WC predicts that CaO in Pm-3m has a computed direct band gap of 3.021 eV. As measured, CaO (Fm-3m) has a smallest direct gap of 7.08 eV (assigned to Γ though others put the least direct gap at X, at an unstated temperature).